Calculated properties

## GaIrV (space group P-62m)
PBEsol results
remark: without LO-TO splitting
ω$_{max}$(Γ): 299 cm^-1

## Pb$_{2}$MgI$_{6}$ (space group C2/m), ε_[010] = -1.5%, uniaxial
r²SCAN+D3(BJ) results
remark: without LO-TO splitting
ω$_{max}$(Γ): 208 cm^-1

## RhRuFeGe (space group F-43m)
LDA results
softest optical mode frequency at q = 0 (negative if unstable): 198.9 cm^-1

## cesium magnesium tribromide (CsMgBr3) (space group P63/mmc, #194)
PET-OMat-S (machine-learned potential) results
softest optical mode frequency at q = 0 (negative if unstable): 21.49 cm^-1

## ordered Si$_{0.5}$Ge$_{0.25}$Sn$_{0.25}$ (space group Pmm2)
PET-OMAD-S (machine-learned potential) results
softest optical mode frequency at q = 0 (negative if unstable): 32.31 cm^-1

## Al$_{8}$PdTi$_{2}$ (space group P4/mmm)
r2SCAN results
unit cell dimension a: 4.074 angstrom
cell parameter along the c axis: 10.59 angstrom
mass density: 3.950 g/cm^3
⟨d$_{NN}$⟩: 2.655 angstrom

## AlGa$_{2}$BP$_{4}$ (space group Amm2)
MS1 results
volume per atom: 18.1 Å^3/atom

## SnZnCu$_{2}$S$_{4}$ (space group I-42m), ε_[100] = +3%, uniaxial
PET-OMat-S (machine-learned potential) results
energy difference ΔE with respect to the unstrained lattice: 2.840 meV/atom
applied uniaxial stress (σ > 0 for tension): 1.523 GPa

## NiSi (space group Pmmn), on the lattice of NiAl
LDA results
calculated energy gap: 0.00 eV
experiment: unstrained NiSi (Pnma): band gap = 0 eV (a metal, no gap)

## Sc6In2CN (space group Fm-3m)
PBEsol results
volume per atom: 17.7 Å^3/atom

## Al$_{6}$Rh$_{3}$NiNb$_{2}$ (space group I4mm)
PBEsol results
volume per atom: 14.0 Å^3/atom

## TiWC (space group Pmn21)
PET-OMAD-S (machine-learned potential) results
ΔH$_{f}$: -0.52 eV atom⁻¹